Pt2STe3 (P3m1) by LDA => DOS within ~0.4 eV of E$_{F}$ 0.362 states/eV per atom
TaSbO$_{5}$ (Pm), substitutional N on the O site (next to 2 Sb), substitution level 1/20 by revPBE => calculated maximum bandgap in the neighbourhood of the Fermi energy 1.334 eV, calculated energy separation between the highest filled and lowest empty states 1.334 eV
In$_{3}$Al$_{2}$PAs$_{4}$ (Cm), neutral P on the As site (next to 4 In), supercell of 30 atoms by HSE06@PBE => calculated maximum bandgap in the neighbourhood of the Fermi energy 1.236 eV, calculated energy separation between the highest filled and lowest empty states 1.236 eV
Ga$_{2}$O$_{3}$, (100) thin film, around 12 angstroms thick, outermost gallium swapped out for indium by HSE06@PBE => calculated energy gap 3.69 eV
ZnSnO$_{3}$ (001) (C2/m), t$_{film}$ = 17.6 Å by r2SCAN => calculated E$_{g}$ (direct) 2.001 eV [measured: bulk ZnSnO3 (R-3): band gap 3.7 eV (powder, optical absorption)]
InAgTe$_{2}$ (100) (P-42$_{1}$m), t$_{film}$ = 14.7 Å by PBEsol => E$_{vac}$ − E$_{VBM}$ 5.13 eV
VCo$_{2}$Si$_{6}$ (P-3m1), substitutional In on the Si site (next to 1 Co, 3 Si and 3 V), substitution level 1/24 by MACE-MPA-0 (machine-learned potential) => substitution energy E$_{sub}$ 0.70 eV
In$_{2}$GaAlO$_{6}$ (R3), neutral In on the Al site, relative to the pure elements, supercell of 40 atoms by SevenNet-0 (machine-learned potential) => E$_{f}$ 3.69 eV
TaWAl$_{10}$ (P312), neutral Ta on the Al site (site 2 of 5), relative to the pure elements, supercell of 36 atoms by r2SCAN => E$_{f}$ -0.44 eV
CuCo$_{2}$S$_{4}$ (Fd-3m), substitutional P on the S site, 12.5% P doping by PBE => DOS within ~0.4 eV of E$_{F}$ 0.502 states/eV per atom
CuAu-ordered Ga$_{2}$AsSb (P-4m2), neutral interstitial Li, +2.4% biaxial (001) strain, 32-atom supercell, elemental reference states by LDA (remark: doubtful: it includes the strain energy of another functional's geometry) => E$_{f}$ -0.54 eV
Zn$_{2}$SnGeO$_{6}$ (C2/m) by PBEsol => mean separation ⟨d⟩ between tin and its 6 closest neighbors 2.076 Å, mean separation ⟨d⟩ between germanium and its 6 closest neighbors 1.936 Å
Zr$_{2}$S$_{2}$SeTe (Pm), 2D form, 3 ML by PBE+D3(BJ) => mean distance to the closest neighbouring atom 2.628 Å, thickness t measured between outermost atomic centres 15.58 Å, avg. interlayer spacing 6.125 Å
FeCoB (Fmmm) by PBE => mean atomic volume 8.8 Å³/atom
Sr$_{2}$TiSnO$_{6}$ (100) (P4/mbm), t$_{film}$ = 5.7 Å by optB88-vdW => electron affinity 2.72 eV
Hf$_{2}$PtNiGe$_{2}$ (P-4m2) by r2SCAN => a 4.206 Å, c 6.032 Å
TiVMo2S8 (P-1) by r2SCAN+rVV10 (remark: doubtful) => ΔH$_{f}$ -1.04 eV atom⁻¹
FeNiI4, Te substituting for I (next to 3 Ni) in a sheet, 6.25% Te by PBE => workfunction 4.83 eV
LaCrSb$_{3}$ (Pbcm) by PBE => DOS within ~0.4 eV of E$_{F}$ 0.550 states/eV per atom, near-E$_{F}$ spin polarization 17.70 %, maximum spin magnetic moment on a single atom 2.531 μB [measured: ordered moment 1.91 μB (single crystal, for Cr, 10 K, neutron diffraction)]
ScZnAlO$_{4}$ (11-20) (R3m), t$_{film}$ = 4.8 Å by r2SCAN => calculated energy gap 3.45 eV
SrH$_{2}$, (001) thin film, ~14 Å thick by PBE => E$_{vac}$ − E$_{VBM}$ 4.20 eV
TiO$_{2}$, (001) thin film, around 9 angstroms thick, outermost oxygen swapped out for selenium by PBE => workfunction 5.42 eV
Y$_{2}$C$_{2}$IBr, neutral Y vacancy (site 1 of 2) in a sheet, supercell of 24 atoms by PBEsol => DOS within ~0.4 eV of E$_{F}$ 0.226 states/eV per atom
Pt$_{2}$Ga$_{3}$ (0001) (P-3m1), t$_{film}$ = 10.5 Å by r2SCAN => workfunction 4.41 eV
WAsBr (P6$_{3}$mc) by rev-vdW-DF2 => mean atomic volume 20.8 Å³/atom
alpha-PbO (P4/nmm), neutral O vacancy, supercell size: 32 atoms, chemical potential limit: Pb-rich by rev-vdW-DF2 (remark: doubtful) => E$_{f}$ 1.17 eV
RuNiSi$_{4}$ (P4/mmm) by PET-OMat-S (machine-learned potential) => mean atomic volume 14.3 Å³/atom
Ru2Si (Pnma), (001) surface, 14.8 Å film by PBE (remark: doubtful: it includes the strain energy of another functional's geometry) => E$_{surf}$ 2.45 J m⁻²
TaWC$_{2}$ (Pmm2) by LDA => DOS within ~0.4 eV of E$_{F}$ 0.546 states/eV per atom
Ba$_{2}$SrTi$_{3}$O$_{9}$ (Cm) by PBE => calculated maximum bandgap in the neighbourhood of the Fermi energy 2.382 eV, calculated energy separation between the highest filled and lowest empty states 2.382 eV
Li2ZrRh4Bi (R-3m) by PBE => ΔH$_{f}$ -0.47 eV atom⁻¹
Hf$_{4}$C$_{3}$N (Pm-3m) by PBEsol => DOS within ~0.4 eV of E$_{F}$ 0.176 states/eV per atom, maximum zone-centre vibrational frequency of the computational cell 593.2 cm^-1, formation energy referenced to the Fm-3m phases of HfC and HfN -54.90 meV/atom